Simulation summary

* ordered Al0.5Ga0.5As in P-4m2, under biaxial strain of -0.8% in the (001) plane: DFT (PBEsol) (remark: without LO-TO splitting) highest zone-center phonon 390 cm-1
* 4H-elemental silicon, under biaxial strain of +3% in the (11-20) plane: DFT (PBEsol) volume 21 Å³/atom [experimental value: unstrained Si (Fd-3m): volume 20.02 Å³/atom (diffraction)]
* CaCl2, sheet, +3% uniaxial strain in its plane, at right angles to a shortest lattice vector, other dimensions held: DFT-LDA electron affinity 2.6 eV
* Ag3Bi in Pm-3m: LAK volume 23 Å³/atom